Computed values

Formula	Space group	Case	experiment	Functional	Remark	Result
ordered Mg₀.₇₅Zn₀.₂₅O	Pm3̄m, no. 221	ε_biax = -1% in the (001) plane	-	PBEsol+U	-	calculated lowest direct bandgap 3.556 eV
In2 Rh2 Sn1	P3̄m1, no. 164	ε_biax = +3% in the (0001) plane	-	DFT-LDA	-	electronic density of states near the Fermi level (within about 0.2 eV) 0.551 states/eV per atom
Li3 Nb1 S3 Te1	R3m, no. 160	ε_biax = -2% in the (0001) plane	-	PBEsol+DMFT	-	maximum PM-phase persistent d-shell moment 0.000 μB; maximum instantaneous local moment of a d shell 1.669 μB
Pb2Cd2S3Se	R-3m	-	-	DFT-LDA	-	mean atomic volume 22.5 Å3/atom
half-Heusler HfRhSb	F-43m	-	-	DFT (PBEsol)	-	calculated lowest direct bandgap 1.680 eV
BaSnF6	R-3m	+1% uniaxial strain along [11-20]	-	r2SCAN meta-GGA	without LO-TO splitting	highest-frequency Γ mode without LO–TO splitting 584 cm^-1
Ag1 B1 S2	C2/c, no. 15	-	-	DFT-LDA	-	formation energy -0.31 eV/atom
Al1 Fe1 Ni1 Ti1	F4̄3m, no. 216	ε_biax = +3% in the (001) plane	-	DFT (PBEsol)	-	lowest optical-branch frequency at the BZ center (negative for an imaginary mode) 199.2 cm^-1
Ag1 Sb3 Sn2	Cc, no. 9	-	-	DFT (PBEsol)	-	mean atomic volume 33.4 Å3/atom
Pb6SSe5	C2/m	-	-	HISS	doubtful	electron band mass 0.15 mₑ
In1 Pt2 Y2	Immm, no. 71	-	-	optB86b-vdW	-	electronic density of states near the Fermi level (within about 0.2 eV) 0.601 states/eV per atom
Nb2 O5	Fdd2, no. 43	-	Nb2 O5 (B, C2/c): refractive index = 2.64 (at 632.8 nm)	r2SCAN meta-GGA	doubtful: it relaxed to a cell whose proportions differ from the given one's by over 8%	lowest optical-branch frequency at the BZ center (negative for an imaginary mode) -28.49 cm^-1; average high-frequency dielectric constant 2.756; orientationally averaged refractive index in the long-wavelength limit 1.660
ordered ZnS₀.₅Se₀.₅	R3m, no. 160	-	-	r2SCAN meta-GGA	-	mean atomic volume 21.1 Å3/atom
half-Heusler TiPtSn	-	-	-	r2SCAN meta-GGA	-	incompressibility 152 GPa
MgO	Fm-3m	-	volume = 9.31 Å³/atom (296 K, diffraction)	optB88-vdW	-	mean atomic volume 9.7 Å3/atom
Zr3STe5	P3m1	-	-	r2SCAN+rVV10	-	lowest optical-branch frequency at the BZ center (negative for an imaginary mode) 19.99 cm^-1
Mo1 Ta4 Ti1	C2/m, no. 12	+1.5% strain along the [100] axis, no transverse cell relaxation	-	GAM	-	electronic density of states near the Fermi level (within about 0.2 eV) 1.288 states/eV per atom
H1 Rb1 Sn1	P2₁/m, no. 11	-	-	PBEsol+SOC	-	formation energy -0.22 eV/atom
15R-ZnS	-	uniaxial strain ε = -1.5% along [11̄00]	unstrained ZnS (β (cubic)): band gap = 3.6 eV (direct)	DSH	-	calculated electronic band gap 4.01 eV
RuCuNiAl3	P3m1	-	-	HSE06 hybrid DFT	-	electronic density of states near the Fermi level (within about 0.2 eV) 0.407 states/eV per atom
Ag3 Au1 Sn1	Cm, no. 8	-	-	r2SCAN meta-GGA	-	mean atomic volume 18.5 Å3/atom
B19 VPt	Pmma	-	VPt (P4/mmm): volume = 14.08 Å³/atom (diffraction)	r2SCAN meta-GGA	-	mean atomic volume 14.0 Å3/atom
Al4 As1 P2 Sb1	R3m, no. 160	-	-	DFT (PBEsol)	-	formation energy -0.37 eV/atom
ordered ZnS₀.₅Te₀.₅	P3m1, no. 156	uniaxial strain ε = +3% along [112̄0]	-	r2SCAN meta-GGA	-	mean atomic volume 24.3 Å3/atom